Computed values

r²SCAN run on TlGaCl6 (R-3) finished: density = 4.244 g/cm³, mean distance to the nearest neighbour = 2.411 Å, lattice constant a = 6.228 Å, lattice constant c = 17.01 Å, mean distance from Cl to its nearest neighbour = 2.379 Å
r²SCAN+rVV10 run on Co-Al compound Co2Al3 (P-3m1, No. 164) finished: formation energy = -0.35 eV per atom
GGA-PBEsol run on SrThBr6 (strontium thorium bromide) (R-3, No. 148), +2% biaxial strain in the (0001) plane, other dimensions held finished: lowest optical phonon at the zone centre (negative if imaginary) = 33.33 cm⁻¹, mean electronic relative permittivity = 3.345, long-wavelength refractive index (mean over directions) = 1.829, birefringence (extraordinary less ordinary index) = 0.015
r²SCAN run on Hf-Ir-Ag-Au compound Hf8Ir2AgAu (I4/mmm, No. 139) finished: formation energy = -0.50 eV per atom
HSE run on FeRh3Al2 (P4/mmm) finished: magnetic moment = 0.78 μB per atom
PET-OMAD-S (machine-learned potential) run on B5N3PAs (Imm2) finished: formation energy = -0.42 eV per atom
PET-OMat-S (machine-learned potential) run on B12CSi (R3m, No. 160) (remark: doubtful: the cell and its end members may not have kept one structure) finished: energy of mixing from B6C and B6Si in the R-3m structure = -26.89 meV/atom
LDA run on Ta-Zr-Ga compound TaZr3Ga2 (Fmm2, No. 42) (remark: doubtful: the average over energy may be far from the value at the Fermi level itself, and can even change the other way) finished: density of states within about 0.2 eV of the Fermi level = 0.749 states/eV per atom
DD-RSH-CAM run on AgBaSSe2Y (Cmcm, No. 63) finished: theoretical smallest direct gap = 3.088 eV
r²SCAN run on hexagonal ZrO (P-62m) finished: volume = 12.9 Å³ per atom; vs observed: ZrO (Fm-3m): volume 12.33 Å³/atom (diffraction)
RS-DDH run on B5N4P (I-4, No. 82) finished: theoretical smallest direct gap = 5.130 eV
HSE run on BaSr3Ca2S6 (barium strontium calcium sulfide) (Cm, No. 8) finished: hole mass (harmonic mean over directions) = 0.534 m_e, energy of mixing from Ba2CaS3 and Sr2CaS3 in the P-3m1 structure = 7.466 meV/atom